First-principles data

Within SevenNet-l3i5 (machine-learned potential), pyrochlore Lu2O7Zr2 [Fd-3m] is found to have an atomic volume of 13.0 Å^3/atom. Co2P2Zr [P-3m1] (at 4.5 GPa) was studied in MACE-MPA-0 (machine-learned potential), where its atomic volume equals 13.7 Å^3/atom. Within r2SCAN+D3(BJ), trigonal Se (-1% biaxial strain in the (0001) plane) is found to have an atomic volume of 26.6 Å^3/atom. As measured, unstrained Se (P3221) has a volume of 27.10 Å³/atom (diffraction). Within MACE-MPA-0 (machine-learned potential), Sb2O5 [C2/c] is found to have an atomic volume of 12.0 Å^3/atom. Experimentally, it has a volume of 11.37 Å³/atom (diffraction).